Computed values

SrBiO2Br (Cmcm)
functional: r2SCAN+SOC
average volume per atom: 21.2 Å³/atom
observed: volume = 20.88 Å³/atom (diffraction)

AlSc3N4 (R-3m), [11-20] axis strained uniaxially by -2%
functional: PET-OMAD-S (machine-learned potential)
average volume per atom: 10.3 Å³/atom

Hg5Se2Te3 (I-4m2)
functional: r2SCAN meta-GGA
average volume per atom: 33.2 Å³/atom

Cd3PdN (Pm-3m)
functional: DFT (PBEsol)
average volume per atom: 17.6 Å³/atom

Tl6SiGeF14 (Cmmm), (100) in-plane biaxial strain of +2.4%
functional: DFT (PBEsol)
average volume per atom: 17.1 Å³/atom

Ag3KSe2 (C2/m)
functional: DFT (PBEsol)
average volume per atom: 23.1 Å³/atom
observed: volume = 23.98 Å³/atom (diffraction)

K5AgTe3 (P-62m), at 2 GPa
functional: DFT (PBEsol)
average volume per atom: 36.0 Å³/atom

CsCl-type MgLa, (110) in-plane biaxial strain of -1%
functional: PET-OMAD-S (machine-learned potential)
average volume per atom: 29.6 Å³/atom
observed: unstrained MgLa (Pm-3m): volume = 31.05 Å³/atom (diffraction)

CdBeNBr (P3m1), at p = 5 GPa
functional: PW91
average volume per atom: 17.6 Å³/atom

Al2Zn3Ge3N8 (Cmm2)
functional: DFT (PBEsol)
average volume per atom: 11.3 Å³/atom

InGaSeTe (Ima2)
functional: DFT (PBEsol)
average volume per atom: 26.2 Å³/atom

Sn2NiLiO6 (C2/c)
functional: PBE+U
average volume per atom: 12.8 Å³/atom